Task: estimate the HSE06 result for BaCdTiSe4 (space group I-4).
Answer: theoretical band gap 1.80 eV

As measured, LiH2IO (Pm-3m) has a formation enthalpy of -590.5 kJ/mol (powder, 298.15 K, National Bureau of Standards evaluation of thermochemical measurements).
Q: What does r²SCAN+D4 give for LiI·H2O (space group Pmma)?
A: The ΔHf is -1.23 eV/atom.

Task: estimate the r²SCAN+rVV10 result for LaGeBi (space group Cmcm).
Answer: density 8.22 g/cm³, ΔE vs. competing phases 26 meV/atom, atomization energy per atom 4.46 eV/atom and Fermi-level density of states 0.29 per eV per atom

As measured, ZrO2 (monoclinic, P21/c) has a smallest direct gap of 5.3 eV (electron energy loss spectroscopy).
Q: What does HSE06 give for anatase-type ZrO2 (space group I41/amd)?
A: The theoretical minimum direct band gap is 5.78 eV.

Q: What does r²SCAN give for LaTh2 (space group Immm)?
A: The ΔHf is 0.04 eV/atom.

Q: What does r²SCAN+rVV10 give for ScMoCrGa (space group P4_2/mmc)?
A: The atomic volume is 16.7 Å^3/atom.

Task: estimate the r²SCAN result for ScZrPt2 (space group Fm-3m).
Answer: net magnetic moment μ 0.00 μB per atom

Task: estimate the r²SCAN result for Pb2BiVO6 (space group Cmc2_1).
Answer: ΔHf -1.80 eV/atom

Task: estimate the a calculation of effective masses (r²SCAN on HSE06's structure, without spin-orbit coupling) result for Ba2PdTiO6 (space group Fm-3m).
Answer: average hole effective mass 3.719 mₑ, electron effective mass for density of states calculations 3.697 mₑ, smallest principal value of the conduction-band effective mass tensor 0.38 mₑ, heaviest principal electron mass 0.38 mₑ, vertical energy gap from the conduction band edge to the next band up 0.00 eV and hole DOS mass 13.97 mₑ

Task: estimate the rev-vdW-DF2 result for PdBr4 (space group P2/c).
Answer: density 5.30 g/cm³

Task: estimate the PBEsol result for PdAg2Cd (space group P4/mmm).
Answer: intrinsic resistivity at 300 K 3.6 uOhm cm

Q: What does HSE06 give for Si6XeO12 (space group R-3)?
A: The theoretical minimum direct band gap is 7.54 eV.

Q: What does vdW-DF-cx give for SrPb2Cl6 (space group P31m)?
A: The density is 5.25 g/cm³ and the ΔE vs. competing phases is 5 meV/atom.

Task: estimate the r²SCAN result for PbThSe (space group I4/mmm).
Answer: density 10.38 g/cm³, ΔE vs. competing phases -26 meV/atom, atomization energy per atom 5.03 eV/atom and Fermi-level density of states 0.32 per eV per atom

Q: What does r²SCAN+rVV10 give for SrLaSb (space group I4/mmm)?
A: The net magnetic moment μ is 0.24 μB per atom.

Task: estimate the r²SCAN result for indium(I) bromide (space group Cmcm).
Answer: electron effective mass m* 0.25 mₑ

Q: What does r²SCAN+rVV10 give for In2Te3Se2 (space group C2/m)?
A: The ΔHf is -0.41 eV/atom.

Task: estimate the r²SCAN, for the best-conducting or the mean polarisation result for SrY3Te4 (space group Pm-3m).
Answer: lowest plasmon energy (best-conducting or mean polarization) 2.02 eV

Task: estimate the r²SCAN+D4 result for WO2Cl2 (space group Cc).
Answer: atomic volume 20.9 Å^3/atom

Task: estimate the r²SCAN result for YNiGa2 (space group Cmcm).
Answer: spectrally averaged (700–1350 nm) volume-normalised absorption of a small nanosphere in water 6.3 μm² per μm³ and spectrally averaged (400–700 nm) volume-normalised absorption of a small nanosphere in water 23.4 μm² per μm³

Task: estimate the HSE06 result for LiSr2CuH6 (space group Fm-3m).
Answer: theoretical minimum direct band gap 1.29 eV

Task: estimate the r²SCAN+rVV10 result for KTaTe3 (space group P6_3/mmc).
Answer: net magnetic moment μ 0.00 μB per atom

Q: What does r²SCAN, for the best-conducting or the mean polarisation give for SrCu3O4 (space group Pmmm)?
A: The photon energy at which the interband ε2 reaches 1 for the best-conducting or the mean polarization is 1.88 eV and the lowest plasmon energy (best-conducting or mean polarization) is 3.04 eV.

Task: estimate the HSE06 with spin-orbit coupling where it matters result for AlHSe (space group P3m1).
Answer: electron effective mass m* 0.45 mₑ

Q: What does r²SCAN give for Hg3O (space group C2/c) (temperature: 600, doping: 20)?
A: The n-type Fermi surface complexity factor Nv*K* at 10²⁰ cm⁻³ and 600 K is 2.9, the best-to-worst-axis S²σ ratio at 600 K, at the electron concentration that maximises the best-axis S²σ is 2.6, the Nv*K* for holes (p = 10²⁰ cm⁻³, T = 600 K) is 2.2 and the ratio of the maximum p-type power factor along the best axis to the worst-axis power factor at the same carrier concentration and 600 K is 3.2.

Q: What does r²SCAN+U+V (U and V by linear response) give for Tl2MnVCl6 (space group Fm-3m) (element: V)?
A: The maximum local magnetic moment (r2SCAN+U+V) is 4.52 μB.

Q: What does HSE06 give for orthorhombic Y2TiO5 (space group Pnma)?
A: The high-frequency dielectric constant ε∞ is 3.83, the lowest zone-center optical phonon frequency is 88 1/cm and the highest optical phonon frequency for q → 0 including the nonanalytic term is 905 1/cm.

Task: estimate the r²SCAN result for Heusler LuPd2Pb.
Answer: minimum over directions of the r2SCAN phonon-limited resistivity ρ at 300 K 45.59 uOhm cm, r2SCAN electrical resistivity anisotropy ratio (max/min) 1, Ziman resistivity ρe-ph at T = 77 K (r²SCAN) 10.99 uOhm cm, temperature coefficient of the phonon-limited resistivity at 300 K in r2SCAN 0.337 % per K, r2SCAN Drude scattering time τ at 300 K 3.7 fs and r2SCAN plasma frequency 5.37 eV

Task: estimate the r²SCAN result for lithium nickel oxide (space group P2_1/c) (remark: the magnetic order is undecided).
Answer: largest site-resolved magnetic moment 0.84 μB, magnetic polarization J 0.00 T and FM stabilisation energy against the most favourable competing order 0.0 meV per magnetic atom

Q: What does HSE06 give for beta-potassium carbonate?
A: The high-frequency dielectric constant ε∞ is 2.20, the lowest zone-center optical phonon frequency is 65 1/cm and the highest optical phonon frequency for q → 0 including the nonanalytic term is 1554 1/cm.

Task: estimate the PBEsol, quasi-harmonic to first order result for Mo4PdP5 (space group P6_3/mmc).
Answer: PBEsol coefficient of linear thermal expansion (CLTE) at 300 K, averaged over the three axes 6.4 ×10⁻⁶ K⁻¹, average αL (PBEsol, 300–1000 K) 7.2 ×10⁻⁶ K⁻¹, thermodynamic Gruneisen parameter γth from PBEsol at T = 300 K 1.64 and PBEsol temperature derivative of pressure at constant volume at 300 K 4.10 MPa/K

Task: estimate the HSE06 result for LiSi(CN2)N (space group P3m1).
Answer: ΔHf -0.51 eV/atom